Computed values

Compound & Symmetry & Case & Functional & Remark & Magnetic moment [μB/atom] & experiment \\
\hline
monoclinic Gd1 O4 Y1 & No. 8 & - & DFT-HSE06 & - & 1.2 & - \\
trigonal As2 Ni1 O9 Sr3 & No. 164 & - & optB88-vdW & - & 0.1 & - \\
W2NiC2 & P4/mbm & - & DFT-PBE & - & 0.0 & - \\
tetragonal Co4 Cr1 Ga3 & No. 123 & external pressure of 4 GPa & DFT-r2SCAN & - & 0.5 & CoCr0.25Ga0.75 (alloy) at ambient pressure: saturation moment per atom = 0.35 μB (0 K, quenched, bulk magnetic measurements) \\
Sc2TiInO6 & R3 & at 6 GPa & DFT (LDA) & doubtful: the smearing may have much effect on the result & 0.1 & - \\
rhombohedral Fe9 La1 Y2 & No. 166 & - & DFT-PBEsol & - & 1.3 & - \\
monoclinic Cr1 O6 Pd2 & No. 12 & spins antiparallel between neighbouring (110) planes & rev-vdW-DF2 & - & 0.0 & - \\
tetragonal Co2 Pd1 Pt1 & No. 123 & uniaxial [001] strain of +0.5% & DFT-r2SCAN & - & 1.2 & - \\
orthorhombic Al4 Cu1 Eu2 Pt1 & No. 38 & - & PBEsol+U+SOC & - & 1.8 & - \\
cubic Fe3Si (triiron silicide) & No. 225 & FM state & rev-vdW-DF2 & - & 1.2 & Fe3Si (Fm-3m): saturation moment per atom = 1.2 μB (saturation magnetization) \\
rhombohedral Co7 Mo2 Nb4 & No. 160 & +3.6% equibiaxial strain in (0001), other strain components zero & DFT-PBEsol & - & 0.2 & - \\
hexagonal Ir1 Pu2 & No. 189 & - & PBEsol+SOC & - & 3.3 & - \\